Cd2 Hf1 O6 Ti1 in R3 / DFT-PBEsol / CBM effective mass 0.75 mₑ
C2 N2 Te3 in Pnma, (100)-plane biaxial strain: +3.6% / HSE06+D3(BJ) / calculated smallest valence-to-conduction band gap at the same k-point 2.394 eV
Zr4NiGaN2 in P-6m2 / SOGGA / DOS near E$_{F}$ (about ±0.2 eV) 0.671 states/eV per atom
C$_{34}$H$_{42}$N$_{6}$NiS$_{4}$ in P$\bar{1}$, P = 0.5 GPa / rVV10 (remark: doubtful: the cell isn't fully relaxed) / average volume per atom 9.6 Å³ per atom [measured: C34H42N6NiS4 (P-1) at ambient pressure: volume = 10.96 Å³/atom (296 K, diffraction)]
Bi2 Cs2 Lu2 S1 in I4/mmm, uniaxial strain ε = +2.4% along [100] / DFT-HSE06 / calculated energy band gap 0.00 eV
As2 Ba1 O8 V1 in C2/m, (001)-plane biaxial strain: +0.5% / DFT-PBEsol / DOS near E$_{F}$ (about ±0.4 eV) 0.223 states/eV per atom / spin polarisation in the vicinity of the Fermi level 95.84 % / largest on-site spin moment 0.746 μ_B / strain-induced change in total energy 0.255 meV/atom / mean biaxial stress (tension positive) 0.733 GPa
ScMn3S4 in R-3m / DFT-HSE06 / largest on-site spin moment 4.352 μ_B
Ga3 Hf2 in Cmcm, uniaxial strain ε = -0.75% along [010] / DFT-r2SCAN / DOS near E$_{F}$ (about ±0.2 eV) 0.346 states/eV per atom